{"compound": "cesium actinium telluride CsAcTe2", "space_group": "R-3m", "system": "Sb_Te defect, 25% Sb doping", "method": "DFT-HSE06", "remark": "doubtful: the moment doesn't fit the electron count, so bands are partly filled on this k-mesh", "theoretical width of the largest electronic gap close to EF [eV]": 0.900, "theoretical E_gap (HOMO-LUMO) [eV]": 0.000, "total spin magnetic moment of the cell [μ_B]": 0.778, "largest on-site spin moment [μ_B]": 0.553}
{"compound": "indium gallium nitride InGa3N4", "space_group": "P-4m2", "method": "DFT-HSE06", "theoretical width of the largest electronic gap close to EF [eV]": 2.054, "theoretical E_gap (HOMO-LUMO) [eV]": 2.054, "experiment": "InGa3N4 (alloy, P63mc): band gap 2.55 eV (film, 105 nm, 295 K, optical transmission)"}
{"compound": "barium gadolinium palladium oxide BaGd2PdO5", "space_group": "P4/mbm", "method": "vdW-DF2", "theoretical width of the largest electronic gap close to EF [eV]": 2.287, "theoretical E_gap (HOMO-LUMO) [eV]": 2.287}
{"compound": "wolframite-type zinc molybdenum oxide", "system": "As_O defect (2-fold site), 1 out of 16", "method": "DD-r²SCANH", "theoretical width of the largest electronic gap close to EF [eV]": 2.336, "theoretical E_gap (HOMO-LUMO) [eV]": 2.336, "total spin magnetic moment of the cell [μ_B]": 1, "largest on-site spin moment [μ_B]": 0.540, "experiment": "undoped ZnMoO4 (wolframite, P2/c): band gap 3.22 eV"}
{"compound": "WMo3S4Se4", "space_group": "Pmm2", "system": "neutral V_Se defect (next to 2 Mo and 1 W), cell size N_atoms = 24", "method": "DFT-HSE06", "theoretical width of the largest electronic gap close to EF [eV]": 0.674, "theoretical E_gap (HOMO-LUMO) [eV]": 0.674}
{"compound": "indium rhenium oxide In6ReO12", "space_group": "R-3", "method": "DFT (LDA)", "theoretical width of the largest electronic gap close to EF [eV]": 1.928, "theoretical E_gap (HOMO-LUMO) [eV]": 0.000}
{"compound": "MgZn6Se5Te2", "space_group": "R3m", "method": "OFR2", "theoretical width of the largest electronic gap close to EF [eV]": 0.472, "theoretical E_gap (HOMO-LUMO) [eV]": 0.472}
{"compound": "paratellurite (tellurium(IV) oxide)", "system": "Ir_Te defect, 6.25% Ir doping", "method": "DFT-r2SCAN", "theoretical width of the largest electronic gap close to EF [eV]": 1.429, "theoretical E_gap (HOMO-LUMO) [eV]": 0.360, "experiment": "undoped TeO2 (α, P41212): optical gap 3.75 eV"}